Computed values

| crystal | symmetry | system | experiment | theory | remark | volume [Å³/atom] |
|---|---|---|---|---|---|---|
| HgTiNSb | P3m1 | - | - | MACE-MPA-0 (machine-learned potential) | doubtful: it relaxed to a cell whose proportions differ from the given one's by over 8% | 26.5 |
| Lu<sub>4</sub>Mn<sub>13</sub>C<sub>4</sub> | Cmmm | - | - | GGA-PBE | - | 13.6 |
| body-centered cubic Pd | - | - | Pd (Fm-3m): volume 14.75 Å³/atom (diffraction) | GGA-PBEsol | - | 14.7 |
| h-BN | P63/mmc | -1% biaxial strain in the (0001) plane | unstrained BN (P63/mmc): volume 9.04 Å³/atom (diffraction) | optB88-vdW | - | 8.8 |
| MgIn | Pm-3m | - | MgIn (P4/mmm): volume 23.03 Å³/atom (diffraction) | SevenNet-0 (machine-learned potential) | - | 23.7 |
| B1 PbSe | - | - | volume 28.45 Å³/atom (120 K, diffraction) | PET-OMat-S (machine-learned potential) | - | 30.0 |
| orthorhombic perovskite BaTiO<sub>3</sub> | - | - | volume 12.87 Å³/atom (diffraction) | LDA | - | 12.4 |
| CuCdNiF<sub>6</sub> | P-31c | - | - | PBE+U | - | 13.1 |
| NaLaTi<sub>2</sub>O<sub>6</sub> | I-42m | at 8 gigapascals | - | MACE-MPA-0 (machine-learned potential) | - | 11.3 |
| Hf<sub>2</sub>P<sub>3</sub>I<sub>3</sub> | Pm | - | - | PBE+D3(BJ) | - | 29.0 |
| VO<sub>2</sub> | Imma | (010)-layered antiferromagnetic order | VO2 (P21/c): volume 9.79 Å³/atom (diffraction) | GGA-PBEsol | - | 15.5 |
| ScTaAlAs | Pmmn | - | - | r²SCAN | - | 19.2 |